Simulation summary

tetragonal CaTiO3 [I4/mcm] by HSE06 → calculated bandgap 3.88 eV [measured: CaTiO3 (Pnma): band gap = 3.4 eV (single crystal)]
trigonal Ba$_{24}$MnO$_{36}$Zr$_5$ [P$\bar{3}$, No. 147] by r2SCAN → modulus of rigidity (G) 39 GPa, Young's modulus 101 GPa
monoclinic CdGa$_2$S$_2$Se$_2$ [C2, No. 5] by r2SCAN+rVV10 → shallow-donor binding energy in the hydrogenic effective-mass approximation 34.6 meV, a$_B$* of a hydrogen-like donor 22.4 Å, static dielectric constant for point-charge screening 9.3
cubic Nb$_3$W$_5$ [Im$\bar{3}$m, No. 229], (1 1 0) facet by r2SCAN (remark: on the NbW3 side of (110), next to W) → E$_a$(H$_2$* dissociation, r2SCAN) 0.03 eV, transition-state energy E$_{TS}$ for dissociative adsorption of H$_2$ (r²SCAN) -0.32 eV
orthorhombic B$_2$Ga$_2$O$_7$Sr [Cmcm, No. 63] by r2SCAN → elongation of the Wulff shape 1.171, flatness of the Wulff polyhedron 1.03, Wulff area fraction of the main facet family 36 %, weighted surface energy γ̄ (Wulff shape) 1.07 J/m², formation energy at a particle size of 5 nm -2.470 eV atom⁻¹, Wulff shape sphericity Ψ 0.93
rhombohedral Al$_{15}$As$_4$Sb$_{12}$Ta [R3m, No. 160] by r2SCAN+rVV10 → largest atomic magnetic moment 1.00 μB, magnetization 0.00 T, energy by which FM order is favored over the best competing order -1 meV per magnetic atom
triclinic La$_8$LuO$_{24}$Sc$_7$ [P$\bar{1}$, No. 2] by HSE06 → E$_f$ -3.66 eV atom⁻¹
orthorhombic barium metaniobate [Pbam, No. 55], (0 1 0) facet by r2SCAN → ionization potential (IP) 5.67 eV
tetragonal Ag$_4$In$_4$SnTe$_{16}$Zn$_7$ [I$\bar{4}$, No. 82] by HSE06 → E$_f$ -0.45 eV atom⁻¹
Sr2H2Te [I4/mmm] by r2SCAN+U ΔSCF, scaled to measurement → estimated lowest 4f→5d absorption energy of Ce³⁺ 2.17 eV
tetragonal La$_3$N$_6$Ti$_2$ [I4/mmm, No. 139], (1 1 2) facet by r2SCAN → specific surface energy 1.26 J/m²
rhombohedral SSe$_3$Zn$_4$ [R3m, No. 160], point defect H$_{\mathrm{i}}$ by r2SCAN, against HSE06's band edges → position of the defect's donor level below E$_{CBM}$ 0.93 eV, deepest defect level measured from the nearest band edge 0.93 eV, acceptor CTL w.r.t. VBM 1.54 eV, ΔE$_{form}$(H_i, q = +1) at the VBM 0.78 eV
monoclinic Bi$_5$Pt$_2$ [C2/c, No. 15], (1 1 1) facet by r2SCAN → work function 4.11 eV
tetragonal HfN$_2$Nb [P4/mmm, No. 123] by r2SCAN → E$_f$ -1.50 eV atom⁻¹
Pd4CdSi2 [P42/mnm], (110) surface by r2SCAN → work function 4.76 eV
tetragonal OTeZr [P4/nmm, No. 129] by r2SCAN → density 6.28 g/cm³, formation energy with respect to competing phases 35 meV per atom, cohesion energy 5.96 eV atom⁻¹
L21 AlCo$_2$Nb by r2SCAN → weighted surface energy γ̄ (Wulff shape) 2.739 J/m², flatness of the Wulff polyhedron 1, elongation of the Wulff shape 1, Wulff shape sphericity Ψ 0.94, formation energy at a particle size of 5 nm -0.174 eV atom⁻¹
triclinic CrNa$_4$O$_4$ [P$\bar{1}$, No. 2] by r2SCAN → modulus of rigidity (G) 29 GPa, Young's modulus 75 GPa
rhombohedral N$_{32}$RuSi$_{15}$ [R$\bar{3}$, No. 148] by r2SCAN → magnetization M 0.00 μB/atom
LaCuS3 [P21] by r2SCAN → E$_f$ -1.30 eV atom⁻¹
rhombohedral Ca$_2$O$_8$Pt$_3$ [R$\bar{3}$m, No. 166], gap: HSE06, wavelength: 589, thickness: 500 by r2SCAN with spin-orbit coupling, by independent particles and with the shift to HSE06's gap, where absorption reaches 1 per μm (remark: by direct transitions alone, 0.34 eV above the indirect gap) → threshold energy hν for an absorption coefficient of 1 per μm including the spin-orbit interaction 3.31 eV
Fe2Pt [I41/amd], (116) surface by r2SCAN → work function 4.90 eV
InTeS [P21/c], (11-1) surface by r2SCAN+rVV10 → specific surface energy 0.34 J/m²
FeB-type CuY [Pnma, No. 62] by r2SCAN → root-mean-square band velocity at E$_F$ 3.42 10⁵ m/s, Drude plasma frequency for E ∥ a 3.26 eV, Drude plasma frequency for E ∥ b 2.90 eV, ω$_p$ (E ∥ c) 2.90 eV